## MgY2F8 (space group C2/m), -1.5% uniaxial strain along [010]
HSE06+BSE results
binding energy of the lowest Q = 0 exciton: 2.252 eV
first bright exciton energy EX: 7.695 eV
n_BSE(589 nm): 1.586

## gamma′-trinickel aluminide, ε_biax = +1.6% in the (001) plane, all other strains zero
DFT-r2SCAN results
net magnetization: 0.2 μB per atom
lab value: unstrained Ni3Al (L12, Pm-3m): saturation moment per atom 0.0575 μB

## Sr2CN2O (space group R-3m, No. 166)
r²SCAN50 results
theoretical energy gap: 7.6 eV

## MgZn2Se3 (space group P3m1, No. 156)
PBEsol+SOC results
theoretical energy gap: 1.3 eV

## BaBe2P2 (space group P-3m1)
PET-OMat-S (machine-learned potential) results
volume: 19 Å³ per atom

## CsInSe2 (space group I-4m2, No. 119), in the unit cell of CsInTe2
DFT (LDA) results
theoretical energy gap: 0.5 eV
lab value: unstrained CsInSe2 (phase not stated): band gap 2.81 eV

## ordered ZrTe0.75Se1.25 (space group Cm, No. 8)
r²SCAN+rVV10 results
density of electronic states g(E) within roughly 0.4 eV on either side of the Fermi level: 0.137 states/eV per atom

## Cs2Li4Br5Cl (space group I-42m, No. 121)
DFT-PBEsol results
volume: 28 Å³ per atom

## GeSiC (space group P3m1, No. 156), at 6 GPa
GFN1-xTB (tight binding) results
density of electronic states g(E) within roughly 0.2 eV on either side of the Fermi level: 0.216 states/eV per atom

## Ga2In2AlN5 (space group R-3m)
DFT-r2SCAN results
formation energy per atom: -0.2 eV/atom

## In3AlP3Bi (space group Cm, No. 8)
GAM results
formation energy per atom: 0.1 eV/atom

## ordered Ge0.5Si0.5O2 (space group I41md, No. 109), uniaxial [110] strain of -1%
GW (G0W0 from r²SCAN) results
theoretical energy gap: 6.1 eV

## CsAlMo2O8 (caesium aluminium molybdate) (space group P-3m1, No. 164)
DFT-PBEsol results
theoretical energy gap: 4.0 eV

## ZrS3 (zirconium trisulphide) (space group P21/m, No. 11), uniaxial [100] strain of +1%
GFN1-xTB (tight binding) results
remark: doubtful: it relaxed to a cell whose proportions differ from the given one's by over 8%; without LO-TO splitting
highest phonon wavenumber at q = 0 (without LO–TO splitting): 487 cm^-1
lab value: unstrained ZrS3 (monoclinic ZrS3 type, P21/m): highest zone-centre phonon 527 cm⁻¹ (Raman spectroscopy)

## ordered In0.25Ga0.75Sb (space group I-42m, No. 121)
DFT-PBEsol results
GH: 27.47 GPa
Young's modulus E in the Hill approximation: 69.42 GPa
C11: 74.72 GPa
C12: 36.05 GPa
C13: 36.12 GPa
C33: 74.22 GPa

## ZnY2ScC (space group P4/mmm, No. 123)
DFT-PBEsol results
C33: 194.7 GPa
C44: 51.85 GPa
VRH Poisson's ratio: 0.215
isotropic aggregate VP: 5.842 km/s
speed of sound (shear waves, polycrystal): 3.520 km/s
θD from elastic constants: 421.1 K

## LaHgBiO (space group P4/nmm, No. 129)
DFT-r2SCAN results
remark: without LO-TO splitting
highest phonon wavenumber at q = 0 (without LO–TO splitting): 332 cm^-1

## WMoCuAl9 (space group P312, No. 149)
DFT (LDA) results
theoretical energy gap: 0.0 eV

## Ag3AsO4 (trisilver arsenate) (space group P-43n, No. 218), (001) in-plane biaxial strain of +3%
DFT-r2SCAN results
remark: without LO-TO splitting
highest phonon wavenumber at q = 0 (without LO–TO splitting): 768 cm^-1

## AgCu3In2 (space group P3m1, No. 156)
DFT-HSE06 results
remark: doubtful: it includes the strain energy of another functional's geometry
formation energy per atom: 0.1 eV/atom

## HfZrSnS6 (space group R3, No. 146), in the unit cell of HfTiSnS6
rVV10 results
theoretical smallest valence-to-conduction band gap at the same k-point: 1.006 eV

## GeAs2S4 (space group R-3m, No. 166)
DD-RSH-CAM results
theoretical energy gap: 0.9 eV

## V7Al (space group Cmmm)
PET-OMat-S (machine-learned potential) results
formation energy per atom: -0.1 eV/atom

## B2AsSb (space group R3m), +2.4% biaxial strain in the (0001) plane, other dimensions held
DFT-r2SCAN results
mean nearest-neighbor separation: 2.149 Å
distance from arsenic to the closest atom in its first coordination shell: 2.072 Å
maximum first-shell As–neighbour separation r_max: 2.205 Å